Calculated properties

With DFT-PBEsol, we obtain for CrVO4 (space group Pmn21) (on the lattice of CrNbO4) a mean distance to the nearest neighbour of 1.884 Å and a mean distance from the V site to its 6 nearest neighbours of 1.952 Å.

With DFT-PBE, we obtain for PtPdNi<sub>2</sub> (space group #99) a density of states within about 0.2 eV of the Fermi level of 1.369 states/eV per atom, a mean Fermi velocity of 2.700 10⁵ m/s, a spin polarisation near the Fermi level of -60.18 %, a largest spin moment on one atom of 0.786 μB, a Drude plasma energy (mean over directions) of 5.896 eV and a Drude plasma energy (in the basal plane) of 6.213 eV.

Calculations on BaSrTi<sub>2</sub>O<sub>6</sub> (space group #225) with DFT-PBEsol yield a Poisson's ratio (Hill average) of 0.236, a longitudinal speed of sound in a polycrystal of 7.727 km/s, a transverse speed of sound in a polycrystal of 4.542 km/s and an elastic Debye temperature of 651.8 K.

Calculations on WTiP<sub>2</sub>Cl<sub>2</sub> (space group #187) (using the WCrP<sub>2</sub>Cl<sub>2</sub> cell parameters) with rev-vdW-DF2 yield a mean distance to the nearest neighbour of 2.518 Å and a mean distance from the Ti site to its 6 nearest neighbours of 2.519 Å.

Calculations on Sr2TiSnO6 (space group P4/mmm) with DFT-PBEsol (remark: doubtful) yield an electron effective mass of 0.64 m_e.

Calculations on Rb<sub>2</sub>HgCrF<sub>6</sub> (space group #225) with DFT-r2SCAN yield a calculated band gap of 0.00 eV.

Calculations on NaMnAsO<sub>4</sub> (space group #62) (shear strain of +3.6% between the [010] and [100] directions) with DFT-PBE (remark: not the ground state) yield a magnetic moment of 0.71 μB/atom.

With DFT-PBE, we obtain for xenotime-type LuPO<sub>4</sub> (remark: doubtful: it includes the strain energy of another functional's geometry) a formation energy of -2.91 eV/atom. In experiments on it, the formation enthalpy is -1956 kJ/mol, or -3.378 eV/atom (powder, 298.15 K, oxide-melt solution calorimetry).

Calculations on Ta2VC3 (space group Immm) (-1.2% biaxial strain in the (100) plane) with DFT-PBEsol yield a density of states within about 0.2 eV of the Fermi level of 0.422 states/eV per atom, an energy relative to the unstrained cell of 7.038 meV/atom and a mean in-plane stress, positive in tension of -8.626 GPa.

Calculations on GaScO<sub>3</sub> (space group #161) (using the GaAlO<sub>3</sub> cell parameters) with DFT-PBEsol yield a static dielectric constant of 12.5.

With PET-OMat-S (machine-learned potential), we obtain for Li<sub>2</sub>TaSbO<sub>6</sub> (space group #148) a shear modulus (Hill average) of 100.7 GPa, a Young's modulus (Hill average) of 245.1 GPa, an elastic constant C11 of 258.5 GPa, an elastic constant C12 of 48.59 GPa, an elastic constant C13 of 104.7 GPa and an elastic constant C33 of 277.3 GPa.

Calculations on HgMgSeTe (space group R3m) with SevenNet-l3i5+D3(BJ) (machine-learned potential) yield a shear modulus (Hill average) of 11.66 GPa, a Young's modulus (Hill average) of 31.98 GPa, an elastic constant C11 of 61.63 GPa, an elastic constant C12 of 34.79 GPa, an elastic constant C13 of 29.62 GPa and an elastic constant C33 of 63.16 GPa.